Calculated properties

MACE-MPA-0 (machine-learned potential) predicts that the Hf-Co-Cu compound HfCo2Cu in P3m1, no. 156 has an incompressibility of 114 GPa.

PBEsol gives the hafnium nitride HfN in Fm-3m, no. 225 (cell parameters taken from TiN) an incompressibility of 637 GPa. In experiments on unstrained HfN (rock salt, Fm-3m), the bulk modulus is 306 GPa.

PET-OMat-S (machine-learned potential) gives the titanium nickel silicide TiNiSi2 in P4/mmm, no. 123 an incompressibility of 144 GPa.

PET-OMat-S (machine-learned potential) predicts that the La-Pb compound La2Pb in P63/mmc, no. 194 has an incompressibility of 45 GPa.

LDA predicts that tetragonal ZrH2 has an incompressibility of 147 GPa. Experimentally, it has a bulk modulus of 125 GPa.

PBEsol gives the magnesium sulfide MgS2 in C2/m, no. 12 an incompressibility of 62 GPa.

PBE predicts that Ge1 S1 in R3m, no. 160 has an incompressibility of 37 GPa. When Ge1 S1 (alpha-SnS type, Pnma) is measured, the bulk modulus is 40.7 GPa.

PET-MAD-S 1.6 (machine-learned potential) predicts that the scandium yttrium aluminum nitride ScYAl2N4 in P2/m, no. 10 (cell parameters taken from ScInAl2N4) has an incompressibility of 252 GPa.

PBE+D3(BJ) predicts that epsilon-InSe in P-6m2, no. 187 has an incompressibility of 27 GPa. When InSe (γ, R3m) is measured, the bulk modulus is 24 GPa (single crystal, single-crystal XRD).

PET-OMat-S (machine-learned potential) predicts that the tantalum vanadium molybdenum phosphide Ta2VMoP4 in Pm, no. 6 has an incompressibility of 165 GPa.

MACE-MPA-0 (machine-learned potential) gives rock-salt CrN (remark: not the ground state) an incompressibility of 145 GPa. When it is measured, the bulk modulus is 257 GPa (powder, 300 K, synchrotron X-ray diffraction in a large-volume press).

Stillinger-Weber (force field) gives HgCd3S3Se in P3m1 an incompressibility of 59 GPa.

PBE+D4 gives B1 In1 N1 P1 in P3m1, no. 156 an incompressibility of 132 GPa.

MACE-MPA-0 (machine-learned potential) predicts that Ge1 Ir8 Si7 in Cm, no. 8 has an incompressibility of 193 GPa.

PBE predicts that TiSiO4 in Cmmm has an incompressibility of 235 GPa.

PET-OMat-S (machine-learned potential) gives Sn2GeSi in Cm an incompressibility of 49 GPa.

GFN1-xTB (tight binding) predicts that As1 In6 P5 in P-4m2, no. 115 has an incompressibility of 65 GPa.

optB86b-vdW predicts that 3C-Ag has an incompressibility of 107 GPa. Experimentally, it has a bulk modulus of 102 GPa (cubic, 298 K, adiabatic).

PET-OMAD-S (machine-learned potential) gives C1 Si1 Zr2 in Pmc21, no. 26 an incompressibility of 174 GPa.

PET-OMat-S (machine-learned potential) predicts that the Ta-V-Rh compound TaVRh2 in P4/mmm, no. 123 has an incompressibility of 222 GPa.

PBEsol gives Al3 As2 Sb1 in I-4m2, no. 119 an incompressibility of 65 GPa.

LDA predicts that Ge1 Sn3 in P2/m, no. 10 has an incompressibility of 49 GPa.

r²SCAN gives the hafnium titanium nitride Hf3TiN4 in Pm-3m, no. 221 an incompressibility of 290 GPa.

MACE-MPA-0 (machine-learned potential) gives the lanthanum scandium manganese oxide LaScMn2O6 in P-3m1, no. 164 an incompressibility of 146 GPa.

PET-MAD-S 1.6 (machine-learned potential) predicts that Pb1 Pd1 Pt1 Sb1 in P3m1, no. 156 has an incompressibility of 99 GPa.

SevenNet-l3i5 (machine-learned potential) predicts that the rubidium scandium aluminum oxide Rb6ScAlO6 in Cm, no. 8 has an incompressibility of 32 GPa.

PET-OMat-S (machine-learned potential) predicts that the thallium carbide Tl4C3 in R-3m, no. 166 has an incompressibility of 63 GPa.

PBEsol predicts that the titanium silicide TiSi in Cmmm, no. 65 has an incompressibility of 144 GPa.

GFN1-xTB (tight binding) predicts that Al2 As3 In3 P2 in R3m, no. 160 has an incompressibility of 62 GPa.

MACE-MPA-0 (machine-learned potential) predicts that YIn2N3 in Immm has an incompressibility of 153 GPa.

PBEsol gives CdCaO2 in P-4m2 an incompressibility of 77 GPa.

PBEsol gives Heusler LiAg2In an incompressibility of 76 GPa.